{"compound": "palladium tin arsenide (Pd₄SnAs)", "space_group": "Pnma", "method": "DFT-r2SCAN", "shear modulus G [GPa]": 36, "modulus of elasticity [GPa]": 101}
{"compound": "Sc₃SeTe₂", "space_group": "C2/m", "method": "r2SCAN+rVV10", "total magnetic moment per atom [μB per atom]": 0.0}
{"compound": "Zr2InC MAX phase", "space_group": "P63/mmc", "method": "DFT-r2SCAN", "surface energy of the easiest face's energetically favored termination at the upper limit of the C chemical potential [J/m^2]": 0.88, "C-rich-limit work function ϕ of the energetically favoured termination of the easiest-to-form face [eV]": 4.25}
{"compound": "TiZn2Al", "space_group": "P4/mmm", "method": "DFT-r2SCAN", "calculated density [g/cm^3]": 5.79, "E_hull (compound itself excluded from the hull) [meV per atom]": -13, "cohesive energy E_c [eV atom⁻¹]": 3.16, "DOS at E_F [per eV per atom]": 0.35}
{"compound": "molybdenum nitride (Mo₄N₃)", "space_group": "C2/m", "system": "(1 0 0) surface", "method": "DFT-r2SCAN", "specific surface energy [J/m^2]": 1.8}
{"compound": "Ba4GaTaO8", "space_group": "Cmmm", "method": "DFT-HSE06", "computed bandgap [eV]": 4.8}
{"compound": "ZrTc₂ intermetallic", "space_group": "P6₃/mmc", "system": "(11-22) surface", "method": "DFT-PBEsol", "specific surface energy [J/m^2]": 2.8}
{"compound": "AsInS₄", "space_group": "I-4", "method": "DFT-HSE06", "computed smallest direct gap [eV]": 3.31, "computed SOC-corrected band gap [eV]": 2.93}
{"compound": "AsDyTe", "space_group": "Pnma", "method": "DFT-r2SCAN", "volume [Å³ per atom]": 25, "experiment": "volume 24.71 Å³/atom (153 K, diffraction)"}
{"compound": "Ca₂PtCu intermetallic", "space_group": "P2₁/m", "method": "DFT-r2SCAN", "shear modulus G [GPa]": 27, "modulus of elasticity [GPa]": 69}
{"compound": "magnesium iron iridium boride (Mg₂FeIr₅B₂)", "space_group": "P4/mbm", "system": "(1 1 0) surface, slab: large", "method": "learned potential, on a structure that it relaxed and DFT didn't", "E_ads of CO (MLIP energy and geometry, no DFT relaxation) [eV]": -2.034}
{"compound": "HeSi₁₂Ti₆", "space_group": "C222", "system": "without spin polarization", "method": "DFT-r2SCAN", "E_form [eV atom⁻¹]": -0.2}
{"compound": "(0 1 0)-oriented Cu₂MgS₂Se₂Si surface", "space_group": "Pmn2₁", "method": "r2SCAN+rVV10", "semilocal ionization energy [eV]": 5.20, "EA (semi-local DFT) [eV]": 3.31}
{"compound": "(1 0 0)-oriented CLa₈O₂₆Si₅Sr₂ surface", "space_group": "P1", "method": "DFT-r2SCAN", "remark": "may be polar", "specific surface energy [J/m^2]": 1.7}
{"compound": "yttrium aluminum oxide (Y₃AlO₆)", "space_group": "R-3", "method": "DFT-HSE06", "total magnetic moment per atom [μB per atom]": 0.0}
{"compound": "Hf₄CdIn₁₀Al intermetallic", "space_group": "P4mm", "method": "r2SCAN+rVV10", "bulk modulus K [GPa]": 92}